- Fe6GaGe (P4/mmm, tetragonal), Pb(Ge) defect, substituted fraction x = 1/4: r²SCAN (remark: doubtful) substitution energy 2.19 eV
- SrScIn (P4/nmm, tetragonal): r2SCAN+SOC volume per atom 32.3 Å³/atom
- CsCl-type PtAl(110) slab, 10.8 Å thick: r²SCAN mean density of states in a window of roughly ±0.2 eV centred on EF 0.342 states/eV per atom
- Mn13Si3 (Pm-3m, cubic): PBEsol+DMFT largest screened d-shell local moment in the paramagnetic phase 2.494 μ_B, maximum short-time (τ = 0) d-shell moment 2.899 μ_B
- RbLiCrO4 (P63, hexagonal), N(O) defect (5-fold site), substituted fraction x = 1/24: r²SCAN (remark: doubtful) substitution energy 5.12 eV
- V2W (P63/mmc, hexagonal): MACE-MPA-0 (machine-learned potential) bulk elastic modulus 211 GPa
- ordered Sc0.4In0.4Ga0.2N (Immm, orthorhombic): r²SCAN me* 0.16 m_0
- FrCuO(100) slab (Cmcm, orthorhombic), 12.2 Å thick: PET-MAD-S 1.6 (machine-learned potential) surface energy σ 0.23 J m-2
- Ir3Rh2 (I4/mmm, tetragonal), Mn(Rh) defect, substituted fraction x = 1/10: r²SCAN mean density of states in a window of roughly ±0.4 eV centred on EF 1.048 states/eV per atom, spin polarization P close to the Fermi level 2.76 %, cell spin magnetic moment 2.939 μ_B, largest atomic spin magnetic moment 3.685 μ_B
- ordered In0.2Al0.8N (Imm2, orthorhombic), neutral V(Al) defect (site 1 of 2), periodic cell with 50 atoms: GGA-PBEsol cell spin magnetic moment 3 μ_B, largest atomic spin magnetic moment 0.477 μ_B
- FeRhPdZn (F-43m), (110) surface, 4.2 Å film: HSE06 WF 4.53 eV
- ordered Sr3Si0.5Ge0.5N3 (R3, rhombohedral): r²SCAN me* 1.21 m_0
- TiTa2Si2(100) slab (P4/mbm, tetragonal), 13.2 Å thick: HSE06 theoretical band gap 0.00 eV
- As2O3 (P21, monoclinic), atomically thin sheet, number of layers: 1: LDA conduction band minimum below the vacuum level 2.63 eV
- Pt3Ag (C2/m): r²SCAN a-axis lattice constant 4.791 Å, length of lattice vector b 2.766 Å, unit-cell parameter c 9.584 Å
- Cd2ZnSe3 (P3m1): HSE06 theoretical smallest valence-to-conduction band gap at the same k-point 1.577 eV [lab value: Cd2ZnSe3 (alloy, P63mc): band gap = 1.99 eV (295 K, photoluminescence)]